DFT results

FePd8 [I4/mmm], (211) surface / r²SCAN / work function: 4.70 eV
Lu2AsTe [R-3m] / r2SCAN+rVV10 / shear modulus: 52 GPa / Young's modulus: 128 GPa
hexagonal BaMg6Zn4 [P-6m2], (11-20)-oriented surface, slab: large / RPBE / adsorption energy of Cl by RPBE: -2.45 eV / adsorption energy of OH by RPBE: -1.84 eV / adsorption energy of Cl less that of OH by RPBE: -0.605 eV
tetragonal BeZnGe2As4 [I-42m], Si-for-As substitution (Si(As)) / the study of a defect (r2SCAN, against HSE06's band edges) / defect's formation energy in mid-gap, under the growth that favours it: 1.29 eV
monoclinic Hf3Zr2N4 [C2/m], (31-2)-oriented surface / r²SCAN / adsorption energy of whole H2 in r2SCAN: -0.24 eV
K2HfO3 [P63/mcm] / r2SCAN+rVV10 / density: 5.66 g/cm³ / energy above competing phases: -43 meV/atom / cohesive energy: 5.62 eV/atom
tetragonal CdAu2SnSe4 [I-42m] / r2SCAN+rVV10 / calculated band gap: 0.00 eV
monoclinic In2Ga3P3Te3 [Cm] / HSE06 / volume: 27.1 Å³/atom
delafossite cuprous ferrite [R-3m] / a learned potential, on slabs that it relaxed and DFT didn't / mean surface energy of the equilibrium shape, from slabs that a learned potential relaxed and DFT didn't: 0.97 J/m² / share of the equilibrium shape on its main form of face, from slabs that a learned potential relaxed and DFT didn't: 88 % / flatness of the equilibrium shape, from slabs that a learned potential relaxed and DFT didn't: 1 / elongation of the equilibrium shape, from slabs that a learned potential relaxed and DFT didn't: 1.854 / sphericity of the equilibrium shape, from slabs that a learned potential relaxed and DFT didn't: 0.81
tetragonal BeCdSn2P4 [I-4] / the study of doping limits (r2SCAN, against HSE06's band edges) / n-type doping limit below the conduction-band bottom: 0.146 eV / p-type doping limit above the valence-band top: 0.22 eV
cubic ordered Cd0.75Zn0.25Se [P-43m] / r2SCAN+rVV10 / volume: 26.8 Å³/atom
Ni3Cu7 [R-3m] / r²SCAN / volume: 11.1 Å³/atom
Zr4SiC3 [P63/mmc] / r²SCAN / bulk modulus: 186 GPa
orthorhombic Sm3InS6 [Cmc21] / r²SCAN / volume: 24.9 Å³/atom; vs experiment: Sm3InS6 (Pnnm): volume 21.95 Å³/atom (diffraction)
ScIBr2 [C2/m] / r2SCAN+rVV10 / formation energy: -1.78 eV/atom
HfTa2Se6 [C2/m] / r2SCAN+rVV10 / density: 8.12 g/cm³ / energy above competing phases: 41 meV/atom / cohesive energy: 5.50 eV/atom / states at Fermi level: 0.51 per eV per atom